Simulation summary

According to GFN1-xTB (tight binding), orthorhombic Al2Ga5InP6Sb2 (Fmm2, no. 42) has a bulk modulus of 68 GPa.

According to PW91, a (001) thin film of Ag2Sc (≈14 Å thick, Ag → Zn substitution at the outermost Ag sites) has a work function of 3.89 eV.

According to HSE06@PBE, cubic PtSiS (P213, no. 198) has a computed band gap of 1.91 eV.

In the lab, NaCl (Fm-3m) shows a static permittivity of 5.9. According to PBEsol, B1 sodium chloride has a static dielectric constant of 6.0.

According to r2SCAN, a nitrogen-for-carbon substitution (4-fold site) in hexagonal WSiC2 (P63mc, no. 186) (on 1 of 16 sublattice sites) has a density of states within about 0.4 eV of the Fermi level of 0.383 states/eV per atom.

Measurements on InAs (F-43m) find an ionisation energy of 5.42 eV. At the PBEsol level, a (10-10)-oriented surface of wurtzite indium arsenide (P63mc, no. 186) (film 3.7 angstroms in thickness) shows an ionization energy of 5.06 eV.

At the HSE06@PBE level, a neutral chlorine-on-sulfur antisite in sulphohalite (Na6S2O8FCl) (cell size N_atoms = 36) shows a computed widest gap near the Fermi level of 3.914 eV, a computed gap between filled and empty levels of 1.975 eV, a net spin moment of the cell of 1 μB and a largest spin moment on one atom of 0.137 μB.

According to GFN1-xTB (tight binding), monoclinic Al4Ga2InPAs6 (Cm, no. 8) has a volume of 22.6 Å³/atom.

At the PBE level, Au substituting for Co (4-fold site) in Ti4Co7Ge6 (Im-3m) (14.3% Au) shows a lattice constant a of 7.775 Å, a mean distance from the doped site to its 4 nearest neighbours of 2.549 Å and a change in volume per atom of 4.660 %.

At the MS2 level, an iodine-for-tellurium substitution in a sheet of WTe2 (tungsten ditelluride) (doped with 12.5% iodine, biaxially strained in-plane by +2%) (remark: doubtful) shows a work function of 3.79 eV.

At the SevenNet-l3i5 (machine-learned potential) level, In substituting for Cr in Mo3CrN4 (P-3m1) (1 in 4) shows a substitution energy of 2.39 eV.

At the SevenNet-l3i5 (machine-learned potential) level, hexagonal WHfN2 (P-6m2, no. 187) (remark: doubtful: it relaxed to a cell whose proportions differ from the given one's by over 8%) shows a lowest optical phonon at the zone centre (negative if imaginary) of 104.9 cm⁻¹.

At the revPBE+D3 level, a sheet of Bi4SeS5 (Pm) (3 layers) (remark: doubtful) shows an ionization energy of 5.50 eV.

At the PBEsol level, a (010)-oriented surface of monoclinic Nb3TaAsP3 (Cm, no. 8) (film 8.4 angstroms in thickness) shows a work function of 4.61 eV.

According to PBE, the (100) surface of Sn2SSe (Pmn21) (8.2 Å film) has a computed smallest direct gap of 1.021 eV.

According to PBE+D3(BJ), monoclinic Ga3SeS2 (C2/m, no. 12) (remark: without LO-TO splitting) has a highest zone-center phonon frequency of 353 cm-1.